Calculated properties

When Ru2ClBr5 (space group Amm2) (-1% uniaxial strain along [100]) is calculated with PBE+D3(BJ), the DOS within ~0.2 eV of EF is 0.716 states/eV per atom, the energy difference ΔE with respect to the unstrained lattice is 0.527 meV per atom and the σ_uniaxial (tensile > 0) is -0.863 GPa.
We ran r²SCAN on Hg2SnS3 (space group P-3m1) and found that its DOS within ~0.2 eV of EF is 0.213 states/eV per atom.
We ran GGA-PBEsol on VGa3 (space group Pm-3n) (remark: not the ground state; doubtful) and found that its DOS within ~0.2 eV of EF is 1.039 states/eV per atom and its spin polarization near the Fermi level is 33.39 %.
We ran GGA-PBEsol on CuS (space group P42/mmc) and found that its DOS within ~0.2 eV of EF is 0.371 states/eV per atom and its mean carrier speed at the Fermi energy is 6.516 10⁵ m/s.
When NbRh (space group P4/mmm) is calculated with optB88-vdW, the DOS within ~0.2 eV of EF is 0.860 states/eV per atom and the mean carrier speed at the Fermi energy is 5.955 10⁵ m/s.
When W6RhPt (space group P4/mmm) (biaxially strained by -1% in the (001) plane) is calculated with r²SCAN, the DOS within ~0.2 eV of EF is 0.818 states/eV per atom, the energy difference ΔE with respect to the unstrained lattice is 2.479 meV per atom and the mean in-plane normal stress in the tension-positive convention is -2.856 GPa.
When Si5C3 (space group Pm) (pressurized to 3 GPa) is calculated with GGA-PBEsol, the DOS within ~0.2 eV of EF is 0.226 states/eV per atom.
When AgAsSe2 (space group R-3m) is calculated with GGA-PBEsol, the DOS within ~0.2 eV of EF is 0.167 states/eV per atom and the mean carrier speed at the Fermi energy is 5.280 10⁵ m/s.
When CdI2-type iron dibromide is calculated with GGA-PBE, the DOS within ~0.2 eV of EF is 0.879 states/eV per atom, the mean carrier speed at the Fermi energy is 1.370 10⁵ m/s, the spin polarization near the Fermi level is -100 % and the largest local magnetic moment (spin contribution) is 3.476 μ_B. Measurements on it find an ordered moment of 4.4 μB (CdI2-type, for Fe).
When palladium (space group I4/mmm) is calculated with r²SCAN, the DOS within ~0.2 eV of EF is 1.354 states/eV per atom and the mean carrier speed at the Fermi energy is 4.487 10⁵ m/s.
We ran r²SCAN on TiNbMoSi6 (space group P2) (biaxially strained by +1.5% in the (001) plane) and found that its DOS within ~0.2 eV of EF is 0.303 states/eV per atom, its energy difference ΔE with respect to the unstrained lattice is 8.549 meV per atom and its mean in-plane normal stress in the tension-positive convention is 6.561 GPa.
When CoRhAs (space group P-62m) (at 6 GPa) is calculated with GGA-PBEsol, the DOS within ~0.2 eV of EF is 1.173 states/eV per atom, the spin polarization near the Fermi level is -85.25 % and the largest local magnetic moment (spin contribution) is 1.066 μ_B.
When HfTi3 (space group Pmmm) is calculated with LDA, the DOS within ~0.2 eV of EF is 1.720 states/eV per atom and the mean carrier speed at the Fermi energy is 2.715 10⁵ m/s.
We ran LDA on NbReS2Se2 (space group P3m1) and found that its DOS within ~0.2 eV of EF is 0.755 states/eV per atom.
We ran GGA-PBE on TiW (space group Cmmm) (+3% strain along [010], no Poisson relaxation) and found that its DOS within ~0.2 eV of EF is 1.413 states/eV per atom, its mean carrier speed at the Fermi energy is 3.876 10⁵ m/s, its energy difference ΔE with respect to the unstrained lattice is 12.57 meV per atom and its σ_uniaxial (tensile > 0) is 8.654 GPa.
When tricesium bismuthide (space group P63/mmc) is calculated with GGA-PBEsol (remark: doubtful: the average over energy may be far from the value at the Fermi level itself, and can even change the other way), the DOS within ~0.2 eV of EF is 0.217 states/eV per atom.